Calculated properties

silica (SiO$_2$) (P6$_3$22, #182), +3.38% shear strain between [11-20] and [1-100] by non-SCC DFTB (tight binding) => elastic strain energy 2.031 meV atom⁻¹, shear stress τ 1.368 GPa
cobalt monoboride (CoB) (Pnma, #62) by GGA-PBEsol (remark: without LO-TO splitting) => highest phonon wavenumber at q = 0 (without LO–TO splitting) 721 1/cm
Ga4NAs2P (I-42m) by HSE => volume per atom 18.8 A^3/atom
Sc$_2$Sb (P4/nmm, #129) by r²SCAN+D3(BJ)+SOC => DOS near E$_F$ (about ±0.4 eV) 0.783 states/eV per atom
Bi$_2$Au$_2$RbCs$_3$ (Pm, #6) by r²SCAN+SOC => volume per atom 43.5 A^3/atom
sulfuric acid (H$_2$SO$_4$) (C2/c, #15), at 1.5 GPa by rVV10 => volume per atom 10.1 A^3/atom; vs lab value: H2SO4 (C2/c) at ambient pressure: volume 11.15 Å³/atom (diffraction)
copper stannate (CuSnO$_3$) (Pmma, #51) by HSE06+D3(BJ) => E$_f$ -1.10 eV per atom
VGeP (I4mm, #107) by PET-OMAD-S (machine-learned potential) => bulk elastic modulus 151 GPa
InAg$_2$ (Cmcm, #63), -0.75% biaxial strain in the (001) plane by HSE => DOS near E$_F$ (about ±0.2 eV) 0.247 states/eV per atom, elastic strain energy 0.780 meV atom⁻¹, ⟨σ$_∥$⟩ (tension positive) -0.728 GPa
GaIn$_2$AsSb$_2$ (Imm2, #44) by PET-MAD-S 1.6 (machine-learned potential) => Θ$_D$ (elastic) 223.1 K
CdHgSTe (P3m1, #156) by vdW-DF3-opt2 => E$_f$ -0.30 eV per atom
Bi2Sb2SSeTe4 (Cm), -2% uniaxial strain along [001] by DD-r²SCANH => calculated bandgap energy 0.72 eV
trigonal InAlBAs3 (P3m1) by MS2 (remark: doubtful: it includes the strain energy of another functional's geometry) => E$_f$ -0.03 eV per atom
MnP-type vanadium monosulfide, +1.5% shear strain between [001] and [100] by GGA-PBEsol => DOS near E$_F$ (about ±0.2 eV) 0.899 states/eV per atom, elastic strain energy 1.368 meV atom⁻¹, shear stress τ 2.238 GPa
full-Heusler TiFe2Ge (Fm-3m) by PET-OMat-S (machine-learned potential) => volume per atom 12.1 A^3/atom
InPtNb (F$\bar{4}$3m, #216) by GGA-PBEsol => calculated bandgap energy 0.52 eV